Q: What does rVV10 give for C6H6N2O2Te (space group P-1) (+2% biaxial strain in the (001) plane)?
A: The calculated band gap is 2.0 eV.

Q: What does GW (G₀W₀@r2SCAN) give for K2MnCl4Br2 (space group I4/mmm) (+2.4% uniaxial strain along [001])?
A: The calculated band gap is 2.8 eV.

Task: estimate the HSE06@PBE result for PbZnSe2 (space group I-42d).
Answer: calculated band gap 1.5 eV

Q: What does DFT (r2SCAN) give for Ba4TiRuO8 (space group Cmmm) (-0.5% uniaxial strain along [010])?
A: The calculated band gap is 0.3 eV.

Task: estimate the hybrid DFT (HSE06) result for TiRhCoGe (space group R3m).
Answer: calculated band gap 0.9 eV

Q: What does hybrid DFT (HSE06) give for CsRbNiH4 (space group I-4m2)?
A: The calculated band gap is 2.8 eV.

Task: estimate the DFT (r2SCAN) result for MgCd3ZnS3Se2 (space group P1) (P1 order with 47% unlike pairs).
Answer: calculated band gap 1.7 eV

Q: What does DFT (r2SCAN) give for AlSn (space group P-6m2)?
A: The calculated band gap is 0.0 eV.

Q: What does DFT (r2SCAN) give for Sr2Mg2ZnAu3In4 (space group Cm)?
A: The calculated band gap is 0.0 eV.

Q: What does HSE12s+SOC give for C4H4GaI3N2 (space group P-1) (-0.8% biaxial strain in the (001) plane)?
A: The calculated band gap is 3.2 eV.

Q: What does GW (G₀W₀@HSE06) give for C6H10Se6 (space group C2) (at 6 GPa)?
A: The calculated band gap is 2.3 eV.

Q: What does hybrid DFT (HSE06) give for In3Ga4P6As (space group Cm) (-1.5% biaxial strain in the (100) plane)?
A: The calculated band gap is 1.9 eV.

Q: What does hybrid DFT (HSE06) give for CaTiPb2O6 (space group F-43m) (on the lattice of SrTiPb2O6)?
A: The calculated band gap is 3.4 eV.

Q: What does TM give for Mg4BC (space group P3m1)?
A: The calculated band gap is 0.0 eV.

Q: What does r2SCAN+D3(BJ) give for Hf2PtTe6 (space group R-3) (remark: doubtful: the gap is so narrow that the bands may be crossed or inverted)?
A: The calculated band gap is 0.1 eV.

Q: What does DFT (PBEsol) give for V2FePt5 (space group P-4m2) (remark: doubtful)?
A: The calculated band gap is 0.0 eV.

Q: What does DFT (r2SCAN) give for RuAg4Cu5 (space group P3m1)?
A: The calculated band gap is 0.0 eV.

Task: estimate the optB88-vdW result for CaPb2S3 (space group I4/mmm).
Answer: calculated band gap 1.1 eV

Task: estimate the r2SCAN+rVV10 result for FePO4 (space group I41/a) (at 6 GPa).
Answer: calculated band gap 1.6 eV

Q: What does hybrid DFT (HSE06) give for Zn5Ir6Al (space group Immm)?
A: The calculated band gap is 0.0 eV.

Task: estimate the hybrid DFT (HSE06) result for Zn6Se5Te (space group P-3m1).
Answer: calculated band gap 0.0 eV

Task: estimate the hybrid DFT (HSE06) result for ZnHg2SSe2 (space group P3m1) (at 6 GPa).
Answer: calculated band gap 0.0 eV

Q: What does AK13 give for Zn6S3Se2Te (space group R3m)?
A: The calculated band gap is 1.6 eV.

Q: What does evGW@r2SCAN give for Li3BiO4 (space group I4/mmm)?
A: The calculated band gap is 3.2 eV.

Q: What does DFT (LDA) give for NiPt3Te4 (space group Fmmm)?
A: The calculated band gap is 0.0 eV.

Task: estimate the DFT (LDA) result for Ti4PbSiC2 (space group P-6m2).
Answer: calculated band gap 0.0 eV

Q: What does hybrid DFT (HSE06) give for Nb2Rh2In (space group I4/mmm) (remark: doubtful: it relaxed to a cell whose proportions differ from the given one's by over 8%)?
A: The calculated band gap is 0.0 eV.

Task: estimate the DSH result for K3NaAu2Sb2 (space group Pm).
Answer: calculated band gap 1.4 eV

Task: estimate the r2SCAN+D3(BJ)-ATM result for AgAl2S4 (space group P-42m) (+1% biaxial strain in the (001) plane).
Answer: calculated band gap 0.0 eV

Q: What does HSE06+D3 give for GaS (space group R-3m)?
A: The calculated band gap is 2.6 eV.
Experiment gives GaS (3-layer polytype, R-3m) a band gap of 2.55 eV (film, room-temperature photoluminescence).

Task: estimate the DFT (r2SCAN) result for Zr4Cu4Si3Ge (space group Pm) (on the lattice of Zr4Ir4Si3Ge).
Answer: calculated band gap 0.0 eV

Q: What does hybrid DFT (HSE06) give for Mg2Pb3S3Se2 (space group Imm2)?
A: The calculated band gap is 1.1 eV.